Calculated properties

cubic KTaO<sub>3</sub> (Pm-3m, no. 221) by r²SCAN+D4 => shear modulus of a randomly oriented polycrystal 136 GPa, tensile modulus (isotropic) 337 GPa, isotropic Poisson's ratio 0.234, second-order elastic constant C<sub>11</sub> 468 GPa, second-order elastic constant C<sub>12</sub> 82.8 GPa, second-order elastic constant C<sub>13</sub> 82.8 GPa; vs experimental value: shear modulus 124 GPa, Young's modulus 316 GPa, Poisson's ratio 0.27, C11 434.4 GPa (cubic perovskite, single crystal, Brillouin scattering), C12 103 GPa (cubic, single crystal, 298 K)
rutile FeF<sub>2</sub> (P4<sub>2</sub>/mnm, no. 136) by MS2 => shear modulus of a randomly oriented polycrystal 31.8 GPa, tensile modulus (isotropic) 86.8 GPa, isotropic Poisson's ratio 0.364, second-order elastic constant C<sub>11</sub> 119 GPa, second-order elastic constant C<sub>12</sub> 95.8 GPa, second-order elastic constant C<sub>13</sub> 91.7 GPa; vs experimental value: C11 126.5 GPa (1.5 K), C12 98.72 GPa (1.5 K), C13 93 GPa (at 1.5 K)
CsCl-type TiCo by optB86b-vdW => shear modulus of a randomly oriented polycrystal 61.8 GPa, tensile modulus (isotropic) 166 GPa, isotropic Poisson's ratio 0.339, second-order elastic constant C<sub>11</sub> 248 GPa, second-order elastic constant C<sub>12</sub> 133 GPa, second-order elastic constant C<sub>13</sub> 133 GPa; vs experimental value: shear modulus 54 GPa, Young's modulus 143 GPa, C11 203 GPa (rectangular parallelepiped resonance), C12 129 GPa (rectangular parallelepiped resonance)
fcc Rh by vdW-DF3-opt2 => shear modulus of a randomly oriented polycrystal 162 GPa, tensile modulus (isotropic) 406 GPa, isotropic Poisson's ratio 0.256, second-order elastic constant C<sub>11</sub> 439 GPa, second-order elastic constant C<sub>12</sub> 197 GPa, second-order elastic constant C<sub>13</sub> 197 GPa; vs experimental value: shear modulus 150 GPa (fcc), Young's modulus 379 GPa (293 K, low reliability), Poisson's ratio 0.26 (polycrystal, 295 K), C11 412.6 GPa (single crystal, 300 K), C12 194 GPa (single crystal)
chalcopyrite ZnSnAs<sub>2</sub> by rVV10 => shear modulus of a randomly oriented polycrystal 28.6 GPa, tensile modulus (isotropic) 72.6 GPa, isotropic Poisson's ratio 0.268, second-order elastic constant C<sub>11</sub> 76.6 GPa, second-order elastic constant C<sub>12</sub> 40.2 GPa, second-order elastic constant C<sub>13</sub> 39.5 GPa; vs experimental value: Young's modulus 97.7 GPa
cubic PbF<sub>2</sub> (Fm-3m, no. 225) by r²SCAN0 => shear modulus of a randomly oriented polycrystal 26.2 GPa, tensile modulus (isotropic) 70.9 GPa, isotropic Poisson's ratio 0.351, second-order elastic constant C<sub>11</sub> 117 GPa, second-order elastic constant C<sub>12</sub> 60.2 GPa, second-order elastic constant C<sub>13</sub> 60.2 GPa; vs experimental value: shear modulus 22.7 GPa (β), Young's modulus 60.6 GPa (β), Poisson's ratio 0.334 (fluorite, 298 K, Hill average of single-crystal elastic constants, resonance), C11 88.8 GPa (fluorite, single crystal), C12 47.2 GPa (fluorite, single crystal)
HoMnO3 (P63cm) by rev-vdW-DF2 => shear modulus of a randomly oriented polycrystal 73.6 GPa, tensile modulus (isotropic) 192 GPa, isotropic Poisson's ratio 0.304, second-order elastic constant C<sub>11</sub> 222 GPa, second-order elastic constant C<sub>12</sub> 110 GPa, second-order elastic constant C<sub>13</sub> 128 GPa
hcp CrH by r²SCAN+rVV10 => shear modulus of a randomly oriented polycrystal 103 GPa, tensile modulus (isotropic) 226 GPa, isotropic Poisson's ratio 0.0924, second-order elastic constant C<sub>11</sub> 221 GPa, second-order elastic constant C<sub>12</sub> 10.4 GPa, second-order elastic constant C<sub>13</sub> 40.3 GPa
paraelectric SbSI (Pnma, no. 62) by vdW-DF3-opt2 => shear modulus of a randomly oriented polycrystal 12.5 GPa, tensile modulus (isotropic) 31.6 GPa, isotropic Poisson's ratio 0.266, second-order elastic constant C<sub>11</sub> 34.8 GPa, second-order elastic constant C<sub>12</sub> 11.9 GPa, second-order elastic constant C<sub>13</sub> 10.3 GPa
fluorite CdF2 (Fm-3m) by r²SCAN+D4 => shear modulus of a randomly oriented polycrystal 35.2 GPa, tensile modulus (isotropic) 95.8 GPa, isotropic Poisson's ratio 0.361, second-order elastic constant C<sub>11</sub> 194 GPa, second-order elastic constant C<sub>12</sub> 76.1 GPa, second-order elastic constant C<sub>13</sub> 76.1 GPa; vs experimental value: shear modulus 33 GPa, Poisson's ratio 0.36 (fluorite, 295 K, Hill average of single-crystal constants, ultrasonic pulse), C11 182.7 GPa (fluorite, single crystal, 300 K, ultrasonic), C12 66.74 GPa
reedmergnerite (NaSi<sub>3</sub>BO<sub>8</sub>) by optB88-vdW => shear modulus of a randomly oriented polycrystal 48.3 GPa, tensile modulus (isotropic) 120 GPa, isotropic Poisson's ratio 0.238, second-order elastic constant C<sub>11</sub> 216 GPa, second-order elastic constant C<sub>12</sub> 15.1 GPa, second-order elastic constant C<sub>13</sub> 50.4 GPa
α-Al<sub>2</sub>O<sub>3</sub> (R-3c, no. 167) by HSEsol => shear modulus of a randomly oriented polycrystal 169 GPa, tensile modulus (isotropic) 419 GPa, isotropic Poisson's ratio 0.238, second-order elastic constant C<sub>11</sub> 513 GPa, second-order elastic constant C<sub>12</sub> 172 GPa, second-order elastic constant C<sub>13</sub> 129 GPa; vs experimental value: shear modulus 162 GPa (α (corundum), ceramic, 99.9% pure), Young's modulus 370 GPa (ceramic, 99.5% dense), Poisson's ratio 0.24 (cutting-tool ceramic), C11 490.2 GPa (corundum, single crystal, 298 K), C12 160 GPa (sapphire (corundum), 298 K), C13 114 GPa (sapphire, single crystal)